Pt1 Re1 S8 W2 (space group #156)
functional: rVV10
volumetric mass density: 7.353 g/cm^3
mean nearest-neighbour distance: 2.446 Å
lattice parameter along the a axis: 3.275 Å
cell length c: 24.45 Å
mean distance d_avg of the 6 nearest atoms from the Pt site: 2.459 Å

Al2 Co1 Pt1 (space group #123)
functional: GGA-PBE
net magnetization: 0.2 μB per atom

ordered LiTa0.5Nb0.5O3 (space group #146), +2.4% biaxial strain in the (0001) plane, other dimensions held
functional: r²SCAN
harmonic average of the effective mass of holes over crystal directions: 2.001 m0

ordered Cd0.5Zn0.5Se (space group #160), +1.5% biaxial strain in the (0001) plane
functional: PBE+D3(BJ)
computed band gap: 0.7 eV
lab value: unstrained Cd0.5Zn0.5Se (alloy, F-43m): band gap 2.1 eV (experimental value quoted from Adachi's 2009 compilation)

Ga1 In1 N1 Sb1 (space group #160)
functional: rev-vdW-DF2
remark: doubtful
mean Fermi velocity ⟨vF⟩: 10.66 10⁵ m/s

PdSe (space group P42/m), -1.5% biaxial strain in the (001) plane
functional: GGA-PBE
lattice parameter along the a axis: 6.735 Å
cell length c: 7.119 Å
volumetric mass density: 7.627 g/cm^3
mean nearest-neighbour distance: 2.462 Å
shortest Pd–neighbor distance in the first coordination shell: 2.454 Å
longest Pd–X distance (X = first-shell neighbor): 2.483 Å
lab value: unstrained PdSe (B34, P42/m): a = 6.73, c = 6.91 Å; unstrained PdSe (P42/m): density 7.8 g/cm³

PbSi4C3Ge2 (space group R3m)
functional: rev-vdW-DF2
ΔEf: 0.1 eV/atom

Co6 Ta1 W1 (space group #123)
functional: GGA-PBEsol
D(E) averaged from about 0.2 eV below to about 0.2 eV above EF: 0.939 states/eV per atom

Ca1 O12 Pb1 Sb4 (space group #162)
functional: LDA (VWN)
computed band gap: 2.4 eV

O7 Rb2 V2 Zn1 (space group #9)
functional: r²SCAN
net magnetization: 0.0 μB per atom

3R-molybdenum disulfide (space group #160)
functional: GFN1-xTB (tight binding)
remark: doubtful: it relaxed to a cell whose proportions differ from the given one's by over 8%; without LO-TO splitting
highest phonon wavenumber at q = 0 (without LO–TO splitting): 403 cm⁻¹
lab value: MoS2 (P63/mmc): highest zone-centre phonon 470 cm⁻¹ (300 K, infrared reflectivity)

Li2TeO3 (space group Cc)
functional: LDA
lattice parameter along the a axis: 5.414 Å
unit-cell edge length b: 9.251 Å
cell length c: 6.119 Å
volumetric mass density: 4.471 g/cm^3
mean nearest-neighbour distance: 1.910 Å
β angle of the conventional unit cell: 113.3 °

ordered Sc0.5In0.5N (space group #123), +3.38% shear strain between [100] and [001]
functional: GW (G0W0 from PBE)
computed minimum vertical band gap: 1.361 eV

Al1 As3 Ga2 (space group #156), +2.4% biaxial strain in the (0001) plane
functional: GGA-PBEsol
lowest zone-center optical phonon frequency (negative if imaginary): 54.58 cm⁻¹

ordered Cd0.2Zn0.8S0.2Se0.8 (space group #44)
functional: r2SCAN+D3(BJ)
computed band gap: 1.7 eV

Al1 Ga2 P3 (space group #119), +3% biaxial strain in the (001) plane
functional: mBJ
average electron effective mass: 0.37 m0

As4 B8 N1 Sb3 (space group #156)
functional: PET-OMAD-S (machine-learned potential)
volume per atom: 14 Å³/atom

Mg1 Pb1 S1 Se1 (space group #160)
functional: GGA-PBE
computed minimum vertical band gap: 1.151 eV

Mg1 O5 Si1 Sn1 (space group #38), +0.8% uniaxial strain along [001]
functional: r²SCAN
computed band gap: 3.0 eV

O6 Ru1 Sr2 Zr1 (space group #87), at 4.5 GPa
functional: LDA
net magnetization: 0.2 μB per atom

cuprostibite (dicopper antimonide)
functional: GGA-PBEsol
D(E) averaged from about 0.2 eV below to about 0.2 eV above EF: 0.317 states/eV per atom

Cs1 Hf2 O6 Sc1 (space group #38)
functional: r²SCAN
ΔEf: -3.4 eV/atom

H6 Hf1 Sr1 (space group #166)
functional: rSCAN
computed band gap: 0.0 eV

rutile titanium dioxide, +1.5% biaxial strain in the (001) plane, other dimensions held
functional: GGA-PBEsol
mean nearest-neighbour distance: 1.949 Å
shortest Ti–neighbor distance in the first coordination shell: 1.949 Å
longest Ti–X distance (X = first-shell neighbor): 2.015 Å

Hg1 Li1 Sb2 Sn1 (space group #115)
functional: GGA-PBEsol
D(E) averaged from about 0.2 eV below to about 0.2 eV above EF: 0.300 states/eV per atom

ordered NiGe0.25Si0.75 (space group #4), at 4 GPa
functional: GGA-PBE
computed band gap: 0.0 eV

ordered HgS0.1Se0.8Te0.1 (space group #8)
functional: Stillinger-Weber (force field)
shear modulus (VRH average): 18.51 GPa
Young's modulus E in the Hill approximation: 49.62 GPa
ν_VRH: 0.340
polycrystalline longitudinal elastic wave velocity vl: 3.053 km/s
isotropic aggregate VS: 1.503 km/s
Debye temperature (elastic): 164.8 K

Sb2SSeI2 (space group Pmn21), -3% biaxial strain in the (001) plane, other dimensions held
functional: PBEsol+D3(BJ)
average electron effective mass: 0.25 m0

ordered Mg0.5Zn0.5SnO3 (space group #146)
functional: rigid-ion Morse (force field)
compression modulus: 149 GPa

ordered GaTe0.375Se0.375S0.25 (space group #8)
functional: SevenNet-0+D3(BJ) (machine-learned potential)
shear modulus (VRH average): 12.52 GPa
Young's modulus E in the Hill approximation: 32.48 GPa
ν_VRH: 0.297

Na1 Nd1 O2 (space group #141), on the lattice of NaGdO2
functional: HSEsol
computed band gap: 3.8 eV

FeRh6B3 (space group Cm)
functional: GGA-PBE
lattice parameter along the a axis: 12.96 Å
unit-cell edge length b: 7.502 Å
cell length c: 4.755 Å
β angle of the conventional unit cell: 90.20 °